Simulation summary

Cd3Cu5O8 in Imm2 | PBE+D3(BJ) | net spin moment: 0.06 μ_B/atom
PbSrFeBiO6 in F-43m, at a pressure of 4 GPa | DFT-HSE06 | net spin moment: 0.31 μ_B/atom
VSnO4 in Cmmm, at a pressure of 3 GPa | r2SCAN+rVV10 | net spin moment: 0.17 μ_B/atom
K4Na2Ni2O5 in P42/mnm | DFT-r2SCAN | net spin moment: 0.00 μ_B/atom
Co2PtNi in C2/m, biaxially strained by +3.6% in the (001) plane, cell otherwise fixed | SCAN | net spin moment: 1.27 μ_B/atom
Li3Co3VO8 in C2/m | PBE+U | net spin moment: 0.07 μ_B/atom
NbW3CrN5 in P3m1, -1.5% biaxial strain in the (0001) plane | DFT (LDA) | net spin moment: 0.00 μ_B/atom
Sr2ZrRuO6 in C2/m | WC | net spin moment: 0.20 μ_B/atom
TmSb in Fm-3m | DFT-PBE | net spin moment: 0.76 μ_B/atom
T′-Pr2CuO4 in I4/mmm, at a pressure of 7.5 GPa | DFT-PBE | net spin moment: 0.50 μ_B/atom
MgNiO2 in P-3m1 | PBEsol+U | net spin moment: 0.50 μ_B/atom
beta-TeVO4 | PBE+U | net spin moment: 0.17 μ_B/atom
Mn6Pt5Cu in Pmmm, biaxial ε_∥ = -2.4%, (010) plane | DFT-PBE | net spin moment: 2.09 μ_B/atom
PrBiSe2Cl2 in P4mm, on the lattice of PrBiTe2Cl2 | DFT-HSE06 | net spin moment: 0.33 μ_B/atom
MnVO2S2 in Pm | DFT-r2SCAN | net spin moment: 0.68 μ_B/atom
Fe2PtNi in Cmmm, -1% uniaxial strain parallel to [001] | DFT (LDA) | net spin moment: 1.57 μ_B/atom
rock-salt TbSe in Fm-3m | DFT-PBEsol | net spin moment: 2.81 μ_B/atom
Fe7Co6Ni in P2/m, biaxial ε_∥ = +1%, (001) plane | revPBE | net spin moment: 2.23 μ_B/atom
gamma-NaFeO2, initialized in the P212121 phase | DFT-PBEsol (remark: not the ground state) | net spin moment: 1.25 μ_B/atom [expt.: NaFeO2 (R-3m): saturation moment per atom = 1.25 μB (in a saturating field, pulsed-field magnetization to 25 T)]
WCoGe in P-62m, ferromagnetic (0001) sheets with alternating magnetization | LDA (VWN) | net spin moment: 0.00 μ_B/atom
Mn2CoO3 in P-3m1 | DFT-r2SCAN | net spin moment: 2.04 μ_B/atom
Sr2Fe2OS2F2 in I4/mmm | rSCAN | net spin moment: 0.89 μ_B/atom
FeNi in P-6m2 | PW91 | net spin moment: 1.65 μ_B/atom [expt.: Fe0.5Ni0.5 (alloy, Fm-3m): saturation moment per atom = 1.65 μB (magnetisation)]
Mn4AuZn3 in P4/mmm, -1% uniaxial strain parallel to [100] | DFT-PBEsol | net spin moment: 1.74 μ_B/atom
ErSi2 in P6/mmm, -3% biaxial strain in the (0001) plane, other dimensions held | DFT-r2SCAN | net spin moment: 0.91 μ_B/atom
Li4TaCo3O8 in R-3m | DFT-HSE06 | net spin moment: 0.62 μ_B/atom
BaFe2SnO6 in R32 | DFT-PBEsol | net spin moment: 0.62 μ_B/atom
Fe3Co2O5 in R-3m, -1.5% uniaxial strain along [0001] | DFT-PBEsol (remark: doubtful) | net spin moment: 1.79 μ_B/atom
CdCl2-type NiCl2 in R-3m, biaxially strained by +2% in the (0001) plane, cell otherwise fixed | DFT-HSE06 | net spin moment: 0.67 μ_B/atom
Mn4Ni3Pd in Im-3m, at a pressure of 4 GPa | DFT-PBEsol | net spin moment: 0.00 μ_B/atom
Mn3Fe3Sn2 in P-6m2, biaxial ε_∥ = -1.5%, (0001) plane | AM05 | net spin moment: 1.52 μ_B/atom
MgCuO2 in P3m1, P3m1 configuration, 25% heteroatomic pairs | DFT (LDA) | net spin moment: 0.00 μ_B/atom